{"compound": "LiY6Al5", "space_group": "Cmmm", "method": "r2SCAN meta-GGA", "volume [Å³/atom]": 24}
{"compound": "(NH4)2NbOF5", "space_group": "C2/c, #15", "method": "r2SCAN+rVV10", "volume [Å³/atom]": 9, "lab value": "(NH4)2NbOF5 (Cc): volume = 9.11 Å³/atom (198 K, diffraction)"}
{"compound": "L12 Pt3Al", "method": "r2SCAN meta-GGA", "volume [Å³/atom]": 15}
{"compound": "Y7Rh20B14", "space_group": "Fmmm, #69", "method": "r2SCAN meta-GGA", "volume [Å³/atom]": 13}
{"compound": "LiTaF6", "space_group": "Fm-3m", "method": "r2SCAN meta-GGA", "volume [Å³/atom]": 15}
{"compound": "Sc9Zr4In11", "space_group": "Cmmm, #65", "method": "r2SCAN meta-GGA", "volume [Å³/atom]": 22}
{"compound": "SrAgVTe3", "space_group": "P2_1/m, #11", "method": "r2SCAN+rVV10", "volume [Å³/atom]": 27}
{"compound": "ZrRuSn", "space_group": "P-62m", "method": "r2SCAN meta-GGA", "volume [Å³/atom]": 19}
{"compound": "Rb2SrCaAs2", "space_group": "P-4m2, #115", "method": "r2SCAN+rVV10", "volume [Å³/atom]": 37}
{"compound": "Ca7SiN6", "space_group": "Pbcn, #60", "method": "r2SCAN meta-GGA", "volume [Å³/atom]": 15}
{"compound": "Ni2Pt", "space_group": "C2/m", "method": "r2SCAN meta-GGA", "volume [Å³/atom]": 12}
{"compound": "TiP2H8Br6", "space_group": "P-3m1, #164", "method": "r2SCAN+rVV10", "volume [Å³/atom]": 18}